Calculated properties

Q: What does HSE06 give for Ca2O6TaTl (P21/c)?
A: The theoretical bandgap energy is 3.82 eV.

Q: What does PBE give for F13Fe3Sn2 (P-1)?
A: The net spin moment is 0.00 μB/atom.

Q: What does r2SCAN give for AgAuK2O4 (Immm)?
A: The formation enthalpy is -0.83 eV atom⁻¹.

Q: What does PBE give for CuF6FeNa (C2/c)?
A: The volume per atom is 12.7 Å³ per atom.

Q: What does r2SCAN give for GeNaO5Ta (C2/c)?
A: The volume per atom is 12.8 Å³ per atom.
Experiment gives GeNaO5Ta (C2/c) a volume of 12.75 Å³/atom (diffraction).

Task: estimate the HSE06 result for BaAlGeH (Cc).
Answer: volume per atom 20.6 Å³ per atom
In the lab, BaAlGeH (P3m1) shows a volume of 21.32 Å³/atom (300 K, diffraction).

Q: What does r2SCAN give for palladium diphosphide (C2/c)?
A: The formation enthalpy is -0.50 eV atom⁻¹.

Q: What does r2SCAN, on the structure from r2SCAN+rVV10, of the electrons alone give for BeCN2 (Cm)?
A: The r2SCAN refractive index is 1.877 and the r2SCAN birefringence is 0.564.

Q: What does PBE give for B5BeSc2 (R-3m)?
A: The formation enthalpy is -0.63 eV atom⁻¹.

Q: What does PBE give for CsCuMgSe2 (I-4m2)?
A: The D_calc is 4.64 g/cm³ and the cohesive energy is 3.16 eV atom⁻¹.

Task: estimate the r2SCAN+D4 result for PO2Cl3 (P-1).
Answer: formation enthalpy -1.06 eV atom⁻¹

Task: estimate the HSE06 result for AgBI4 (I-4).
Answer: theoretical lowest direct bandgap 4.12 eV

Task: estimate the r2SCAN result for SrIrIn4 (Pmma).
Answer: bulk elastic modulus 66 GPa

Task: estimate the BEEF-vdW result for L12 Ni3Ti.
Answer: net spin moment 0.00 μB/atom

Task: estimate the PBE result for magnesium tungstate (F-43m).
Answer: volume per atom 26.8 Å³ per atom
Measurements on MgWO4 (P2/c) find a volume of 11.00 Å³/atom (diffraction).

Task: estimate the HSE06 result for F6FeLiMn (R3).
Answer: theoretical lowest direct bandgap 3.36 eV and D_calc 3.47 g/cm³